DFT results

orthorhombic Sr₂CuO₃ (distrontium copper trioxide) (Immm) by r2SCAN => lattice parameter a 3.510 Å, b lattice parameter 3.928 Å, cell parameter along the c axis 12.59 Å; vs experiment: a = 3.503, b = 3.916, c = 12.716 Å (diffraction, on the paper's own axes)
monoclinic RbTlS₅ (Cm), Cl atom occupying a S lattice site (ClS) (site 3 of 3), 1/20 substitution by HSE06 => calculated max. energy gap near E_F 1.187 eV, calculated energy gap between occupied and unoccupied states 1.187 eV, total spin moment m_s of the cell 1 μ_B, maximum site-projected spin moment 0.222 μ_B